Calculated properties

Within PBEsol, ordered CuGaS0.5Se1.5 (space group C2) is found to have a theoretical lowest direct bandgap of 0.305 eV. In experiments on CuGaS0.5Se1.5 (alloy, I-42d), the band gap is 1.87 eV (experimental value quoted from Samanta). YScAlN3 (space group Imm2) (+2.4% uniaxial strain along [001]) was studied in PBEsol, where its theoretical lowest direct bandgap equals 0.919 eV. Within GFN1-xTB (tight binding), a 2D sheet of W3S4Se2 (+1.2% biaxial strain in its plane) is found to have a theoretical lowest direct bandgap of 1.939 eV. orthorhombic SiSe2 (space group Ibam) was studied in GW (G0W0 from PBEsol), where its theoretical lowest direct bandgap equals 3.377 eV. ScBN2 (space group P3m1) was studied in HSE06, where its theoretical lowest direct bandgap equals 3.333 eV. Within GLLB-SC, a sheet of ZrSSe is found to have a theoretical lowest direct bandgap of 2.196 eV. Within HSE06+D3(BJ), La2TaSbO8 (space group Cm) is found to have a theoretical lowest direct bandgap of 5.176 eV. BrF3 (space group Cmc21) was studied in r2SCAN, where its theoretical lowest direct bandgap equals 2.983 eV. YSiGeNbS8 (space group I-4m2) was studied in r2SCAN, where its theoretical lowest direct bandgap equals 1.024 eV. Within PBE0, SnSi2Ge3 (space group I-4m2) (+0.75% biaxial strain in the (001) plane) is found to have a theoretical lowest direct bandgap of 1.433 eV. Within LDA, GeOHCl (space group Pmm2) is found to have a theoretical lowest direct bandgap of 1.606 eV. ordered Hf0.5Zr0.5O2 (space group Pc) was studied in PBE0@PBE, where its theoretical lowest direct bandgap equals 6.982 eV. Within PBEsol, Cd3SeTe2 (space group Imm2) (+1.5% biaxial strain in the (001) plane) is found to have a theoretical lowest direct bandgap of 0.468 eV. Within HSE06, a 2D sheet of CuBr (on the lattice of CuI) is found to have a theoretical lowest direct bandgap of 3.178 eV. Within GFN1-xTB (tight binding), ordered Ge0.125Si0.875C (space group R3m) (-3% uniaxial strain along [0001]) is found to have a theoretical lowest direct bandgap of 2.886 eV. Within HSE06@PBE, ZnSnN2 (space group R-3m) is found to have a theoretical lowest direct bandgap of 1.967 eV. ZrSi2O6 (space group C2) was studied in PBEsol, where its theoretical lowest direct bandgap equals 5.421 eV. Within HSE06, cubic SrTiO3 (space group Pm-3m) (-0.75% biaxial strain in the (001) plane) is found to have a theoretical lowest direct bandgap of 3.717 eV. In experiments on unstrained SrTiO3 (cubic perovskite, Pm-3m), the smallest direct gap is 3.75 eV. ordered Al0.75In0.25P (space group P-43m) (+1% uniaxial strain along [001], other dimensions held) was studied in PBEsol, where its theoretical lowest direct bandgap equals 1.619 eV. Within PBE0+D3(BJ)-ATM, KMgScN2 (space group P-4m2) (+2.4% uniaxial strain along [001], other dimensions held) is found to have a theoretical lowest direct bandgap of 4.079 eV. ordered Mg0.6Zn0.4Se (space group C2/m) was studied in PBEsol, where its theoretical lowest direct bandgap equals 0.531 eV. Within HSE06@PBE, HfZrSnSe6 (space group P3m1) is found to have a theoretical lowest direct bandgap of 1.722 eV. Li2AuCl3 (space group P-3m1) (on the lattice of In2AuCl3) was studied in r2SCAN, where its theoretical lowest direct bandgap equals 1.642 eV. Within B3LYP, ordered GaAl0.5In0.5S3 (space group Cm) is found to have a theoretical lowest direct bandgap of 2.290 eV. GaAl2N3 (space group Immm) (+1.6% uniaxial strain along [100]) was studied in GW (G0W0 from PBE), where its theoretical lowest direct bandgap equals 4.121 eV. When GaAl2N3 (alloy, P63mc) is measured, the band gap is 4.87 eV (film, optical transmittance and reflectance). Ge2As2Te5 (space group P-3m1) (+1% biaxial strain in the (0001) plane) was studied in LDA, where its theoretical lowest direct bandgap equals 0.344 eV. GeSi2O6 (space group C2) (+2% biaxial strain in the (001) plane) was studied in HSEsol, where its theoretical lowest direct bandgap equals 6.539 eV. LiCl (space group I4/mmm) was studied in LDA, where its theoretical lowest direct bandgap equals 5.824 eV. Experimentally, LiCl (rock salt, Fm-3m) has a band gap of 9.4 eV (mostly low-temperature values). Within BLYP, 2H-SiC (+1.5% shear strain between [1-100] and [0001]) is found to have a theoretical lowest direct bandgap of 4.104 eV. Measurements on unstrained SiC (3C, F-43m) find a smallest direct gap of 6.0 eV (298 K). Within HSEsol, BSbO4 (space group P3121) is found to have a theoretical lowest direct bandgap of 4.066 eV. stannite Cu2HgGeS4 (space group I-42m) was studied in HSE03, where its theoretical lowest direct bandgap equals 0.910 eV. As measured, Cu2HgGeS4 (high-temperature orthorhombic, Pmn21) has a band gap of 1.6 eV. AgTaO3 (space group C2/c) was studied in HSE06+D3(BJ)-ATM, where its theoretical lowest direct bandgap equals 3.704 eV.